DFT results

- Ti3Mo5 [P4/mmm]: r²SCAN+SOC V/N 16 Å³/atom
- Ru3Ni2Al5 [P2/m]: DFT (PBEsol) V/N 13 Å³/atom
- Ir7Zn [Fm-3m]: DFT (PBEsol) V/N 14 Å³/atom
- HgSiS [P3m1]: r²SCAN+rVV10 V/N 23 Å³/atom
- SnTaO3 [C2], +0.8% biaxial strain in the (100) plane: r2SCAN meta-GGA V/N 17 Å³/atom; vs experimental value: unstrained SnTaO3 (Pm-3m): volume 11.68 Å³/atom (diffraction)
- Na3InCl6 [R3]: DFT (PBEsol) V/N 25 Å³/atom
- HfZrB [P2/m]: DFT (PBEsol) V/N 16 Å³/atom
- ZrCu2Sn [P6_3/mmc]: r2SCAN meta-GGA V/N 17 Å³/atom